Simulation summary

PET-OMat-S (machine-learned potential) predicts that WSiC2 (space group P3m1) has an elastic stiffness coefficient c44 of 63.91 GPa.

GGA-PBEsol gives a (010) slab of monoclinic HfTi3N4 (space group C2/m) (6.1 Å thick) a surface energy per unit area of 3.03 J/m².

GFN1-xTB (tight binding) gives a neutral vacancy on the tungsten sublattice in trigonal NbWSe2S2 (space group P3m1) (24 atoms/cell) a DOS within ~0.4 eV of EF of 0.823 states/eV per atom.

GGA-PBE predicts that Nb6PbSi (space group Pm-3) (remark: doubtful: the average over energy may be far from the value at the Fermi level itself, and can even change the other way) has a DOS within ~0.4 eV of EF of 0.987 states/eV per atom.

SevenNet-l3i5 (machine-learned potential) predicts that orthorhombic tridymite (SiO2) (space group C222_1) has an atomic volume of 15.8 Å³ per atom. Measurements on it find a volume of 15.08 Å³/atom (diffraction).

PBEsol+D3(BJ) gives a chlorine-for-selenium substitution (site 8 of 9) in trigonal Sn5SSe9 (space group P3m1) (1 of 27 replaced) a calculated widest DOS gap near the Fermi level EF of 0.213 eV and a calculated E_gap (HOMO-LUMO) of 0.000 eV.

SCAN gives a neutral germanium-on-platinum antisite (site 3 of 5) in monoclinic Pt7PdGeSi7 (space group Pm) (32-atom cell, chemical potentials of the pure elements) (remark: doubtful: it includes the strain energy of another functional's geometry) an energy of formation of 3.38 eV.

HSE gives a (010) slab of monoclinic Ga2AlAs2Sb (space group Cm) (8.4 Å thick) a calculated Eg of 1.63 eV.

r²SCAN predicts that a (0001) slab of geikielite (MgTiO3) (9.2 Å thick) has a valence band maximum below the vacuum level of 6.04 eV.

GGA-PBE gives the (11-20) surface of CaHCl (space group P63/mmc) (5.8 Å film) a surface energy per unit area of 0.53 J/m².

revPBE+D3(BJ) predicts that a (11-20) slab of trigonal Li2SnN2 (space group P-3m1) (6.5 Å thick) has a calculated lowest direct bandgap of 0.858 eV.

HSE06@PBE gives monoclinic GeSnO2 (space group Cm) a calculated Eg of 1.17 eV.